Simulation summary

PBEsol+D3 gives Cs2YbCl4 (I4/mmm) (+1.5% (001) biaxial strain) a calculated minimum direct band gap of 0.174 eV.

M06-SX gives MgPSe2Br (C2/m) a calculated minimum direct band gap of 1.656 eV.

HSE12s predicts that MgCdZnS3 (R3m) (under uniaxial strain of +2% in the [11-20] direction) has a calculated minimum direct band gap of 2.919 eV.

HSE gives Si2CN4 (Aea2) (under uniaxial strain of +2.4% in the [100] direction) a calculated minimum direct band gap of 5.907 eV, an elastic strain energy of 3.595 meV atom⁻¹ and a uniaxial stress (tension positive) of 3.659 GPa.

GGA-PBEsol predicts that MgLi2SiTe4 (I-42m) (+2% strain along the [100] axis, no transverse cell relaxation) has a calculated minimum direct band gap of 1.489 eV.

HSE predicts that germanium dioxide (GeO2) (Pna2_1) has a calculated minimum direct band gap of 5.736 eV. Experiment gives GeO2 (rutile, P42/mnm) a band gap of 4.6 eV (single crystal, spectroscopic ellipsometry).

DD-r²SCANH gives Rb2SCl4IBr (I4mm) a calculated minimum direct band gap of 3.452 eV.

GW (G₀W₀@r²SCAN) predicts that K2MgCdSb2 (P-4m2) has a calculated minimum direct band gap of 1.294 eV.

HSE predicts that Pb3ZnS4 (Amm2) has a calculated minimum direct band gap of 1.492 eV.

DD-RSH-CAM gives In3AlP3As (Amm2) (-1.2% (010) biaxial strain) a calculated minimum direct band gap of 1.758 eV.

RS-DDH predicts that HfPb2SiO8 (I-4m2) (fixed HfSn2SiO8 cell) has a calculated minimum direct band gap of 3.725 eV.

HSE predicts that CuGaSnTe4 (I-4) has a calculated minimum direct band gap of 1.176 eV.

PBEsol+D3 gives Cs4Ca2Te3S (Cm) a calculated minimum direct band gap of 2.385 eV.

HSE gives barium sulfide (BaS) (P6_3/mmc) a calculated minimum direct band gap of 3.185 eV. Measurements on BaS (NaCl type, Fm-3m) find a smallest direct gap of 3.94 eV (single crystal, 2 K, direct gap at X point).

HSE gives Ba4Ge3O10 (I4/mmm) (fixed Ba4Sn3O10 cell) a calculated minimum direct band gap of 1.505 eV.

HSE gives BaTeF6 (C2/m) (remark: doubtful) a calculated minimum direct band gap of 5.655 eV, a reciprocal of the direction-averaged inverse hole effective mass of 1.030 m_0, a Hill-averaged shear modulus GH of 13.41 GPa, a Young's modulus E in the Hill approximation of 36.12 GPa, a νH of 0.346 and a polycrystalline longitudinal elastic wave velocity vl of 4.302 km/s.

HISS predicts that BeZn4Se5 (I-4) has a calculated minimum direct band gap of 3.330 eV.

GW (G₀W₀@r²SCAN) predicts that MgZnO2 (I4_1/amd) (-2.25% (001) biaxial strain) has a calculated minimum direct band gap of 5.276 eV. As measured, MgZnO2 (alloy, P63mc) has a band gap of 4.5 eV (film).

HSE gives LiLaNCl (R3m) a calculated minimum direct band gap of 3.462 eV.

LC-ωPBE predicts that Ra3Sr3Te2O4 (P-1) has a calculated minimum direct band gap of 7.178 eV.

DFT-LDA predicts that Sn2SSe3 (P-1) has a calculated minimum direct band gap of 0.416 eV.

GGA-PBEsol gives Sc3AlN4 (Pm-3m) a calculated minimum direct band gap of 0.298 eV.

WC predicts that Cs2SrZn2S4 (C2/m) has a calculated minimum direct band gap of 2.432 eV.

DD-RSH-CAM gives Ba2CdO3 (P-3m1) a calculated minimum direct band gap of 4.528 eV.

r²SCAN gives zinc-blende CdS (F-43m) (+0.8% uniaxial strain along [111]) a calculated minimum direct band gap of 1.522 eV. Experimentally, unstrained CdS (sphalerite, F-43m) has a band gap of 2.4 eV.

HSE predicts that Cs2SrF4 (I4/mmm) (external pressure of 1 GPa) has a calculated minimum direct band gap of 7.765 eV.

GGA-PBEsol gives BeHgS2 (Cm) (+1.5% (001) biaxial strain) a calculated minimum direct band gap of 1.120 eV.

HSE predicts that Ag2InGaO4 (P-6m2) has a calculated minimum direct band gap of 2.633 eV.

HSE predicts that ScIn2YN4 (C2/m) has a calculated minimum direct band gap of 3.148 eV.

HSE predicts that chalcopyrite magnesium silicon nitride has a calculated minimum direct band gap of 4.965 eV. When MgSiN2 (Pna21) is measured, the smallest direct gap is 6.35 eV (film, optical transmittance).

HSE predicts that Bi5SbWO12 (P1) (+3% (010) biaxial strain) has a calculated minimum direct band gap of 3.496 eV.

HSE06+D3(BJ) gives gallium(II) sulfide (GaS) (R-3m) a calculated minimum direct band gap of 2.597 eV. Experiment gives GaS (3-layer polytype, R-3m) a band gap of 2.55 eV (film, room-temperature photoluminescence).